Calculated properties

According to r2SCAN+SOC, Au2 Ga1 Y3 (P4/mmm, tetragonal) (under uniaxial strain of +1.5% in the [100] direction) has a density of electronic states g(E) within roughly 0.2 eV on either side of the Fermi level of 0.522 states/eV per atom, an energy relative to the unstrained structure of 1.249 meV per atom and a uniaxial stress (tension positive) of 1.032 GPa.

According to HSE06+D3(BJ), Cu2Ga2S3Te (P3m1) has a density of electronic states g(E) within roughly 0.2 eV on either side of the Fermi level of 0.061 states/eV per atom.

According to GW (G₀W₀@HSE06), Be1 Br3 Cs1 (Cmc2_1, orthorhombic) has a calculated E_g of 7.39 eV.

According to DFT-r2SCAN, Al5 Pt1 Ru4 (P4/mmm, tetragonal) (in the Co4PtAl5 lattice) has a density of electronic states g(E) within roughly 0.2 eV on either side of the Fermi level of 0.480 states/eV per atom.

According to DFT-PBEsol, Ca1 Ga2 Pb1 Pd1 (I4mm, tetragonal) has a bulk modulus B_0 of 62 GPa.

According to r2SCAN+SOC, Cd1 Cu1 Sb2 (Amm2, orthorhombic) has a calculated E_g of 0.00 eV.

According to AM05, ordered Ba1.5Sr1.5Zn (Immm, orthorhombic) has a density of electronic states g(E) within roughly 0.4 eV on either side of the Fermi level of 1.120 states/eV per atom.

According to DFT-PBEsol, Be1 Ge1 Os1 (I4mm, tetragonal) (in the BeOsSi lattice) has a calculated lowest direct band-gap energy E_dir of 1.435 eV.

According to DFT (LDA), CoB (Pnma) has a density of electronic states g(E) within roughly 0.2 eV on either side of the Fermi level of 0.211 states/eV per atom.

According to DFT-HSE06, ordered Ba0.5Sr0.5TaNO2 (I4mm, tetragonal) (remark: doubtful: it includes the strain energy of another functional's geometry) has an alloy formation enthalpy from the P4mm parent compounds SrTaNO2 and BaTaNO2 of 5.047 meV per atom.

At the DFT-HSE06 level, Cd3HgS3Te (Pc) (remark: doubtful: it includes the strain energy of another functional's geometry) shows an alloy formation enthalpy from the Pmn21 parent compounds Hg4S3Te and Cd4S3Te of 0.877 meV per atom.

According to DFT-PBEsol, Ge1 Hf1 O8 Si2 (Cmmm, orthorhombic) has a volume per atom of 9.4 Å^3/atom.

According to DFT-r2SCAN, C6 Nb5 V1 (P-3m1, trigonal) has a volume per atom of 10.9 Å^3/atom.

According to DFT-HSE06, Ga1 Zn2 Zr1 (I4/mmm, tetragonal) has a calculated E_g of 0.00 eV.

According to DFT-PBEsol, CsLiHgSe2 (I-4m2) (remark: doubtful) has a low-frequency dielectric constant of 13.8.

According to DFT-r2SCAN, MoAu6Zn (P4/mmm) has a net magnetic moment μ of 0.45 Bohr magnetons per atom.

At the DFT-r2SCAN level, ordered Mg0.2Zn0.8S0.6Se0.4 (R3m, rhombohedral) shows a lowest Γ-point phonon frequency excluding acoustic modes (imaginary reported as negative) of 40.53 1/cm, an average ε_∞ of 5.395 and a zero-frequency electronic refractive index (directional average) of 2.323.

At the PET-OMat-S (machine-learned potential) level, YCu3B2 (P6/mmm) shows a lowest Γ-point phonon frequency excluding acoustic modes (imaginary reported as negative) of 100.5 1/cm.

At the PET-OMAD-S (machine-learned potential) level, Al1 Mg1 Ni2 (P4/mmm, tetragonal) shows an elastic stiffness c44 of 93.34 GPa, a Poisson's ratio (Hill) of 0.335, a longitudinal sound velocity v_l (polycrystalline) of 5.808 km s⁻¹, a polycrystalline shear wave velocity of 2.894 km s⁻¹ and an elastic Debye temperature θ_D of 416.2 K.

According to MACE-MPA-0 (machine-learned potential), C3 Hf1 Ta2 (Immm, orthorhombic) has an E_f of -0.82 eV per atom.

At the DFT-HSE06 level, Al3 Ru6 Ta1 Zr2 (Cmmm, orthorhombic) shows an E_f of -0.90 eV per atom.

According to DFT-HSE06, ZnO (P3m1) (remark: without LO-TO splitting) has a highest-frequency Γ mode without LO–TO splitting of 578 1/cm. In the lab, ZnO (P63mc) shows a highest zone-centre phonon of 552 cm⁻¹ (the silent B1 mode, at 10 K, by inelastic neutron scattering, on a single crystal).

According to DFT-HSE06, Ge1 La2 Y1 (P4/mmm, tetragonal) has an E_f of -0.37 eV per atom.

At the DFT-r2SCAN level, Cu2 Mg1 Te4 Zr1 (I-42m, tetragonal) (remark: without LO-TO splitting) shows a highest-frequency Γ mode without LO–TO splitting of 248 1/cm.

At the DFT-PBEsol level, AuCd-type MoPt shows an E_f of -0.36 eV per atom.

According to r2SCAN+D3(BJ), Cl2 H1 Y1 (P6_3/mmc, hexagonal) has a bulk modulus B_0 of 31 GPa.

At the DFT-PBEsol level, Ag2 Ge1 Hg1 Te4 (I-42m, tetragonal) (under biaxial strain of +1% in the (100) plane) shows a lowest Γ-point phonon frequency excluding acoustic modes (imaginary reported as negative) of 24.14 1/cm.

According to PET-OMAD-S (machine-learned potential), Ag1 Al2 Au1 Ti2 (P-6m2, hexagonal) has a shear modulus (VRH average) of 54.15 GPa, a VRH Young's modulus of 141.9 GPa, an elastic stiffness c11 of 229.3 GPa, an elastic stiffness c12 of 98.48 GPa, an elastic stiffness c13 of 79.26 GPa and an elastic stiffness c33 of 168.1 GPa.

At the DFT-PBEsol level, Ruddlesden-Popper Sr3Fe2O6 (remark: not the ground state) shows a volume per atom of 13.2 Å^3/atom.

According to DFT-PBEsol, Mo1 Ni1 Pt1 Ta1 (Pmmm, orthorhombic) (remark: without LO-TO splitting) has a highest-frequency Γ mode without LO–TO splitting of 234 1/cm.

At the DFT (LDA) level, As4 Ir1 Ni1 Ru2 Sr2 (C222, orthorhombic) shows a volume per atom of 18.7 Å^3/atom.

At the Stillinger-Weber (force field) level, zinc-blende HgSe (F-43m) (-0.5% uniaxial strain along [111]) (remark: without LO-TO splitting) shows a highest-frequency Γ mode without LO–TO splitting of 217 1/cm. In the lab, unstrained HgSe (F-43m) shows a highest zone-centre phonon of 133 cm⁻¹ (90 K, Raman scattering).